Computed values

| Crystal | Symmetry | Functional | Remark | net magnetization [μB per atom] | observed |
|---|---|---|---|---|---|
| Sr$_{2}$CrReO$_{6}$ double perovskite | #87 | r2SCAN+U | - | 0.10 | saturation moment per atom 0.086 μB (double perovskite, 4.2 K, at 5 T, 76.7% B-site order) |
| LaIr$_{2}$B$_{2}$C | #139 | DFT-r2SCAN | - | 0.00 | - |
| Li$_{2}$RaEuH$_{6}$ | #123 | DFT-r2SCAN | - | 0.70 | - |
| RbCaGaF$_{6}$ | #216 | DFT-PBE | - | 0.00 | - |
| GdBO$_{3}$ | #11 | r2SCAN+rVV10 | the magnetic order is undecided | 0.00 | GdBO3 (C2/c): saturation moment per atom 1.32 μB (powder, 2 K, magnetisation saturated in 9 T) |
| Na2CrMoO4 | R-3m | r2SCAN+U | - | 0.00 | - |
| CuMoCl4 | Cmcm | r2SCAN+U+rVV10 | - | 0.00 | - |
| CoH₆KSr | P6₃mc | DFT-PBE | - | 0.00 | - |
| GdMo2SiC | Cmcm | DFT-r2SCAN | - | 0.00 | - |
| CuNi$_{3}$O$_{4}$ | #221 | DFT-r2SCAN | - | 0.00 | - |
| KBa$_{2}$Al$_{3}$Si$_{3}$ | #189 | DFT-r2SCAN | - | 0.00 | - |
| LiCaYF6 | I41/a | DFT-r2SCAN | - | 0.00 | - |
| MoCl$_{3}$ | #59 | DFT-r2SCAN | - | 0.00 | - |
| Ta$_{3}$V$_{2}$Ru$_{5}$ | #10 | DFT-PBE | - | 0.00 | - |
| KCu$_{4}$AsTe | #160 | DFT-r2SCAN | - | 0.00 | - |
| Lu2MgSe4 | Imma | r2SCAN+rVV10 | - | 0.00 | - |
| Lu$_{2}$Y$_{3}$P$_{4}$ | #166 | r2SCAN+rVV10 | - | 0.00 | - |
| ordered NiGe$_{0.25}$Si$_{0.75}$ | #6 | DFT-r2SCAN | - | 0.00 | - |
| RbTlBr2 | Amm2 | r2SCAN+rVV10 | - | 0.00 | - |
| Os9Zn2B8 | R3m | DFT-PBE | - | 0.00 | - |
| CaMnPF | #129 | DFT-r2SCAN | - | 0.00 | - |
| CuNiS$_{2}$ | #131 | DFT-r2SCAN | - | 0.00 | - |
| Sc$_{3}$Co$_{4}$Al | #123 | DFT-r2SCAN | - | 0.00 | - |
| PaB$_{12}$ | #225 | DFT-PBE | - | 0.00 | - |